- NbRu₃(100) slab (space group No. 139), slab thickness = 3.8 Å: HSE03 theoretical band gap 0.00 eV; vs lab value: bulk NbRu3 (phase not stated): band gap = 0 eV (a metal, no gap)
- MnIr₃ (space group No. 187): mTASK DOS within ~0.4 eV of EF 0.885 states/eV per atom
- sillimanite (Al₂SiO₅), Mn-for-Al substitution (6-fold site), 1 out of 8: r2SCAN+rVV10 energy of substitution 3.40 eV
- Sn₃O₄ (space group No. 14), Ir-for-Sn substitution (6-fold site), 1 out of 12: rVV10 theoretical largest spacing between adjacent energy levels near the Fermi level 0.754 eV, theoretical ε(lowest unoccupied) − ε(highest occupied) 0.271 eV; vs lab value: Sn3O4 (P21/c): band gap = 2.61 eV (nanostructure, diffuse reflectance)
- MnFeSi₂ (space group No. 4), neutral H in an interstitial position, 32-site supercell: r2SCAN+rVV10 DOS within ~0.4 eV of EF 0.507 states/eV per atom, spin polarization near the Fermi level -54.94 %, cell spin magnetic moment 24.01 μB, maximum local spin moment 2.075 μB
- Pd₅Au(100) slab (space group No. 12), slab thickness = 9.0 Å: HSE12 workfunction 5.38 eV
- BaPt₃As (space group No. 63): MACE-MPA-0 (machine-learned potential) frequency of the lowest Γ-point optical mode (negative values denote imaginary frequencies) 45.92 1/cm
- ScPoBr (space group No. 59): revPBE0 theoretical largest spacing between adjacent energy levels near the Fermi level 1.458 eV, theoretical ε(lowest unoccupied) − ε(highest occupied) 1.458 eV